{"formula": "rhombohedral Hf₂Mo₃Pt", "sg": "No. 166", "xc": "PET-OMAD-S (machine-learned potential)", "remark": "without LO-TO splitting", "ω_max(Γ) [cm-1]": 296}
{"formula": "tetragonal LaScSe₂", "sg": "No. 123", "xc": "HSE", "remark": "without LO-TO splitting", "ω_max(Γ) [cm-1]": 226}
{"formula": "tetragonal NbPtAl₂", "sg": "No. 123", "xc": "HISS", "remark": "without LO-TO splitting", "ω_max(Γ) [cm-1]": 351}
{"formula": "Ta3Ti3Ge2Si", "sg": "P-62m", "xc": "PET-OMat-S (machine-learned potential)", "remark": "without LO-TO splitting", "ω_max(Γ) [cm-1]": 475}
{"formula": "GaAl2NP2", "sg": "P3m1", "case": "-1% biaxial strain in the (0001) plane", "xc": "GGA-PBEsol", "remark": "without LO-TO splitting", "ω_max(Γ) [cm-1]": 577}
{"formula": "α-MgSO₄", "xc": "PET-OMAD-S (machine-learned potential)", "remark": "without LO-TO splitting", "ω_max(Γ) [cm-1]": 1243, "expt.": "MgSO4 (Pnma): highest zone-centre phonon 1256 cm⁻¹ (powder, Raman spectroscopy)"}
{"formula": "orthorhombic Y₂ZnAl", "sg": "No. 44", "xc": "GGA-PBEsol", "remark": "without LO-TO splitting", "ω_max(Γ) [cm-1]": 254}
{"formula": "Al4NAs2P", "sg": "P3m1", "xc": "r²SCAN", "remark": "without LO-TO splitting", "ω_max(Γ) [cm-1]": 713}
{"formula": "rhombohedral CdZn₄S₃Te₂", "sg": "No. 160", "case": "under biaxial strain of +1.5% in the (11-20) plane, other dimensions fixed", "xc": "HSE", "remark": "without LO-TO splitting", "ω_max(Γ) [cm-1]": 319}
{"formula": "hexagonal Cu₃Sn", "sg": "No. 194", "case": "(0001) in-plane biaxial strain of +2%", "xc": "PET-OMAD-S (machine-learned potential)", "remark": "without LO-TO splitting", "ω_max(Γ) [cm-1]": 222}
{"formula": "3R-TaSe₂", "xc": "rVV10", "remark": "without LO-TO splitting", "ω_max(Γ) [cm-1]": 237}
{"formula": "monoclinic GeTaSi₂C₃Sn", "sg": "No. 8", "xc": "HSE", "remark": "without LO-TO splitting", "ω_max(Γ) [cm-1]": 788}